Calculated properties

DFT (PBEsol) run on IrCoAl4 [Cmmm], +1.5% uniaxial strain along [100] finished: density of states within about 0.2 eV of the Fermi level = 0.421 states/eV per atom, energy relative to the unstrained cell = 3.269 meV/atom, uniaxial stress, positive in tension = 4.663 GPa
DFT (PBEsol) run on Al2MnAg [P4/mmm], on the lattice of Al2MnCu finished: magnetic moment = 0.3 μB per atom
DFT (LDA) run on PtSSe, sheet (remark: doubtful) finished: electron effective mass = 0.41 electron masses
DFT (PBEsol) run on B2Al2P3As [Amm2] finished: lowest optical phonon at the zone centre (negative if imaginary) = 97.47 cm⁻¹
vdW-DF-cx run on InSe, sheet finished: electron affinity = 4.4 eV
rigid-ion Morse (force field) run on ordered Ge0.25Si0.75O2 [No. 5], under biaxial strain of -1% in the (001) plane finished: energy relative to the unstrained cell = 0.408 meV/atom, mean in-plane stress, positive in tension = -0.466 GPa
rev-vdW-DF2 run on RuO4 [No. 218], under biaxial strain of -1.2% in the (111) plane finished: energy relative to the unstrained cell = 0.737 meV/atom, mean in-plane stress, positive in tension = -0.326 GPa
WC run on TiCr2Ge6 [No. 21] finished: magnetic moment = 0.2 μB per atom
revPBE run on ordered Si0.5Ge0.5O2 [No. 109] finished: calculated band gap = 2.9 eV
DFT (PBEsol) run on Pb2FeNbO6 [No. 25], ferromagnetic finished: largest spin moment on one atom = 2.812 μB; vs experiment: PbFe0.5Nb0.5O3 (alloy, rhombohedral perovskite, R3): ordered moment 2.55 μB (polycrystal, for Fe, 4.2 K, neutron diffraction)
r2SCAN+D4 run on rock salt LuS finished: formation energy = -2.2 eV per atom; vs experiment: formation enthalpy -416.6 kJ/mol (powder, 298 K, Knudsen effusion mass spectrometry with Gibbs-Duhem integration)
revPBE run on GaAlNAs [No. 156] (remark: without LO-TO splitting) finished: highest zone-center phonon = 633 cm⁻¹
DFT (PBE) run on RuIrCo2 [No. 12], -1.6% axial strain in the [010] direction finished: volume = 13 Å³ per atom
DFT (PBEsol) run on ScInGa2O6 [P-3m1] finished: hole mass (harmonic mean over directions) = 2.190 m_e
WC run on In2GaAlO6 [No. 187] finished: electron effective mass = 0.22 electron masses
HSE06@PBE run on rock salt NaF [No. 225], +2% (001) biaxial strain, out-of-plane dimension fixed finished: calculated band gap = 8.5 eV; vs experiment: unstrained NaF (Fm-3m): band gap 11.5 eV (approximate)
PBE+D3(BJ) run on In8Se5S3 [P3m1] finished: formation energy = -0.5 eV per atom
HSE06@PBE run on baddeleyite-type HfO2, under biaxial strain of +3% in the (100) plane finished: calculated band gap = 5.7 eV; vs experiment: unstrained HfO2 (monoclinic, P21/c): band gap 5.7 eV
MACE-MPA-0 (machine-learned potential) run on Au2CdSiSe4 [No. 82] (remark: without LO-TO splitting) finished: highest zone-center phonon = 330 cm⁻¹
DFT (PBE) run on Te [No. 12] (remark: doubtful) finished: density of states within about 0.2 eV of the Fermi level = 0.312 states/eV per atom
GFN1-xTB (tight binding) run on W2MoNbS8 [P3m1], at 4 GPa finished: calculated band gap = 0.0 eV
PW91 run on Cd2TiSiO6 [Fm-3m] (remark: doubtful) finished: hole mass (harmonic mean over directions) = 1.473 m_e
DFT (PBE) run on ordered Sc0.5In0.5N [No. 12] (remark: doubtful) finished: hole mass (harmonic mean over directions) = 0.611 m_e
hybrid DFT (HSE06) run on KLiNb2O6 [R3m], R3m order with 70% unlike pairs finished: calculated band gap = 2.1 eV
MACE-MPA-0+D3(BJ) (machine-learned potential) run on As2Se3 [No. 12], under biaxial strain of +1.5% in the (100) plane finished: volume = 25 Å³ per atom; vs experiment: unstrained As2Se3 (C2/m): volume 23.13 Å³/atom (diffraction)
DFT (PBE) run on TaMo5N6 [C2/m] finished: density of states within about 0.4 eV of the Fermi level = 0.413 states/eV per atom
HSE06@PBE run on ordered GaP0.2As0.8 [No. 8] finished: calculated smallest direct gap = 1.491 eV; vs experiment: GaP0.2As0.8 (alloy, F-43m): band gap 1.65 eV (300 K, direct, electroreflectance)
mBJ run on Si2GeSn [P-4m2], +1% biaxial strain in the (110) plane, other dimensions held finished: calculated smallest direct gap = 0.828 eV
DFT (LDA) run on ordered Ge0.5Sn0.5O2 [No. 65] finished: calculated band gap = 0.9 eV
SevenNet-0 (machine-learned potential) run on Zn2HgSeTe2 [P3m1] finished: volume = 30 Å³ per atom
rev-vdW-DF2 run on MnPtAs [P42/mmc] finished: volume = 18 Å³ per atom
SevenNet-0 (machine-learned potential) run on RuAu4 [No. 166] finished: bulk modulus = 125 GPa